Calculated properties

## Gd-Y-Ir-Ga compound GdYIr3Ga (space group No. 160)
DFT-PBE results
largest atom-resolved magnetic moment: 6.94 μ_B
saturation magnetization: 0.75 T
unsigned degree of spin polarisation at EF: 3 %
energy of the lowest non-ferromagnetic order relative to the ferromagnetic state: 0.0 meV per magnetic atom

## Co-Ni compound CoNi7 (space group No. 123)
DFT-PBE results
net spin moment: 0.78 Bohr magnetons per atom

## mercury hafnium fluoride (Hg2HfF6) (space group No. 148), spin polarization neglected
DFT (r2SCAN) results
formation energy: -2.75 eV/atom

## Sc4AsP2 (space group No. 166)
DFT (r2SCAN) results
calculated density: 3.61 g/cm3
cohesive energy: 5.06 eV/atom
DOS(EF): 0.34 per eV per atom

## Th-Pa-Ru compound Th6PaRu3 (space group No. 186)
DFT (LDA) results
net spin moment: 0.00 Bohr magnetons per atom

## cubic Na3SbSe4 (space group I-43m)
hybrid DFT (HSE06) results
formation energy: -0.82 eV/atom

## LuNi3 (space group R-3m)
DFT-PBE results
formation energy: -0.43 eV/atom

## strontium silver phosphide (SrAgP) (space group No. 187)
HSEsol results
theoretical Eg: 0.00 eV

## EuIrCu (space group Imma)
the Hubbard-I limit (on PBEsol, with multiplets scaled to measurement) results
valence state of the f-block ion (Hubbard-I limit): 3
Hubbard-I charge-transfer energy ΔCT (filled bands → f shell): 0.0 eV

## yttrium indium sulfide (YInS2) (space group No. 166)
DFT-PBE results
net spin moment: 0.00 Bohr magnetons per atom

## L12 MgPt3
DFT (r2SCAN) results
calculated density: 16.70 g/cm3
decomposition energy (negative if stable): -45 meV/atom
cohesive energy: 5.31 eV/atom
DOS(EF): 0.94 per eV per atom

## Mn-Co-Ni-Al compound MnCo3NiAl3 (space group No. 166)
DFT-PBE results
formation energy: -0.47 eV/atom

## lithium barium strontium telluride (Li4BaSrTe4) (space group No. 10)
HSEsol results
theoretical minimum direct energy gap: 2.87 eV
calculated density: 4.34 g/cm3
decomposition energy (negative if stable): 12 meV/atom

## strontium lanthanum lutetium oxide (SrLaLuO4) (space group No. 26)
r²SCAN+rVV10 results
formation energy: -3.60 eV/atom

## CsGa4As3Se2 (space group No. 115)
DD-r²SCANH with spin-orbit coupling results
offset of the lowest direct gap above the band gap computed with DD-r²SCANH: 0.00 eV

## B3O4F (space group Pna21)
DD-r²SCANH results
offset of the lowest direct gap above the band gap computed with DD-r²SCANH: 0.00 eV